Simulation summary

HSEsol run on ordered CuGa0.5Al0.5O2(001) slab [#58], 5.8 Å thick film finished: calculated electronic band gap = 2.57 eV [lab value: bulk CuGa0.5Al0.5O2 (alloy, R-3m): band gap 2.84 eV (optical absorption)]
HSE06@PBE run on InGa2PAs2 [Imm2], (100) surface, 8.1 Å film finished: calculated electronic band gap = 1.69 eV
HSE06@PBE run on ilmenite LiNbO3 finished: calculated electronic band gap = 5.89 eV [lab value: LiNbO3 (ferroelectric, R3c): optical gap 3.78 eV (direct, optical absorption)]
LDA run on hexagonal NiTe(11-20) slab, 7.9 Å thick film finished: calculated electronic band gap = 0.00 eV
HSE06@PBE run on ordered InSe0.75S0.25 [#8], ultrathin sheet, 1-layer-thick film finished: calculated electronic band gap = 2.44 eV
PBEsol run on ordered W0.25Mo0.75(0001) slab [#166], 5.4 Å thick film finished: calculated electronic band gap = 0.00 eV
r²SCAN run on Ba2CaWO6 [#87] finished: calculated electronic band gap = 3.34 eV [lab value: band gap 3.6 eV (powder, diffuse reflectance)]
PBE run on ordered Cs0.8Rb0.2F [#12] finished: calculated electronic band gap = 5.33 eV
HSE06 run on BaAgAs(11-20) slab [#194], 4.6 Å thick film finished: calculated electronic band gap = 1.33 eV
HSE06@PBE run on rhombohedral GeTe finished: calculated electronic band gap = 0.62 eV [lab value: optical gap 0.8 eV (crystalline, approximate absorption edge, probably Burstein-shifted above the true gap)]
HSE06@PBE run on Ta2O5 [Cmmm], (010) surface, 13.0 Å film finished: calculated electronic band gap = 2.84 eV [lab value: bulk Ta2O5 (phase not stated): band gap 3.9 eV]
PBE+D3 run on black As, ultrathin sheet, 1-layer-thick film finished: calculated electronic band gap = 0.62 eV [lab value: bulk As (black arsenic, Cmce): band gap 0.3 eV (direct, bulk)]